Computed values

With MS-PBEl, we obtain for B$_{2}$GaMg$_{2}$Rh$_{5}$ in P4/mbm, No. 127 a density of states within about 0.4 eV of the Fermi level of 0.263 states/eV per atom.
Calculations on the (0 0 1) face of AgCa$_{2}$In in Pmma, No. 51 (10.5 Å thick film) with r2SCAN meta-GGA (remark: doubtful: it includes the strain energy of another functional's geometry) yield a surface energy of 0.74 J/m2.
Calculations on the (110) surface of Ti7Mn2 in C2/m (11.5 Å film) with r2SCAN meta-GGA yield a calculated band gap of 0.00 eV.
With GGA-PBEsol, we obtain for the (11-20) face of AlGeP in P3m1, No. 156 (9.8 Å thick film) an electron affinity of 4.78 eV.
Calculations on MgLi2SiS4 in I-42m with optB88-vdW yield a volume of 20.4 Å³/atom.
Calculations on BaSrNiPtPb6 in Amm2 with PET-OMat-S (machine-learned potential) yield a bulk modulus of 47 GPa.
With r2SCAN meta-GGA, we obtain for a neutral N vacancy (site 2 of 4) in YScN2 in P2/m (24-atom cell) a mean outward shift of the defect site's first shell of neighbours of 0.077 Å and a largest shift of a host atom of 0.115 Å.
Calculations on Cl substituting for Se (next to 6 Pb) in PbSnSe2 in R-3m (1 in 16) with SCAN+rVV10 yield a calculated gap between filled and empty levels of 0.000 eV.
With r2SCAN meta-GGA, we obtain for the (0 0 1) face of lead zirconium oxide in P2$_{1}$/c, No. 14 (11.3 Å thick film) an ionization energy of 5.90 eV.
As measured, IrF3 (R-3c) has a volume of 12.13 Å³/atom (diffraction). With PET-MAD-S 1.6 (machine-learned potential), we obtain for IrF3 in R-3c a volume of 12.1 Å³/atom.
With r2SCAN meta-GGA, we obtain for Bi$_{2}$InO$_{4}$Sc$_{3}$ in Amm2, No. 38 (remark: doubtful: the cell and its end members may not have kept one structure) an energy of mixing from Sc2BiO2 and In2BiO2 in the I4/mmm structure of -7.440 meV/atom.
With r2SCAN meta-GGA, we obtain for AgAlGaNaO$_{4}$ in I-4, No. 82 (remark: doubtful: the cell and its end members may not have kept one structure) an energy of mixing from Ag2GaAlO4 and Na2GaAlO4 in the I-4 structure of 3.175 meV/atom.
Calculations on Ag4CuAuN2Te8 in P-4 with GGA-PBEsol yield a formation energy of 0.34 eV/atom.
With HSE06 hybrid DFT, we obtain for the (001) surface of Y2LuScO6 in P21/c (8.6 Å film) a calculated smallest direct gap of 4.304 eV.
Calculations on aluminum replacing silicon in IrPtSi$_{4}$ in Fddd, No. 70 (1 of 16 replaced) with HSE06 hybrid DFT yield a substitution energy of -0.69 eV.
With v2-sregTM, we obtain for the (0 0 1) face of In$_{3}$Pt$_{2}$Y$_{2}$ in C2/m, No. 12 (20.3 Å thick film) a work function of 4.05 eV.
With HSE06 hybrid DFT, we obtain for Au substituting for P (site 4 of 4) in beta-ZnP2 in P21/c (1 in 16) (remark: doubtful: it includes the strain energy of another functional's geometry) a substitution energy of 1.72 eV.
Calculations on the (1 1 0) face of AlAuS$_{2}$ in P2/c, No. 13 (9.4 Å thick film) with r2SCAN meta-GGA yield an electron affinity of 4.76 eV.
With HSE06 hybrid DFT, we obtain for Pb$_{6}$SrY in Fm-3m, No. 225 a formation energy of -0.38 eV/atom.
Calculations on a neutral gallium antisite on the indium site in a sheet of Ga$_{3}$InSSe$_{3}$ (supercell of 32 atoms) with vdW-DF3-opt1 yield an electron affinity of 4.42 eV.
When undoped NiWO4 (wolframite, P2/c) is measured, the band gap is 2.97 eV. With BLYP+U+SOC, we obtain for gadolinium replacing tungsten in wolframite-type nickel(II) tungstate (1 of 4 replaced) (remark: not the ground state) a calculated widest gap near the Fermi level of 0.251 eV and a calculated gap between filled and empty levels of 0.076 eV.
Calculations on gold replacing platinum (site 1 of 3) in Pt$_{4}$Yb$_{3}$ in R-3, No. 148 (1 of 16 replaced) with PET-OMat-S (machine-learned potential) yield a substitution energy of 0.77 eV.
Calculations on the (1 0 0) face of H$_{4}$Na$_{2}$Pd in I4/mmm, No. 139 (13.1 Å thick film) with mTASK yield an electron affinity of 1.74 eV.
With GGA-PBEsol, we obtain for the (010) surface of CoPt2Ge4 in C2/m (8.3 Å film) a surface energy of 1.41 J/m2.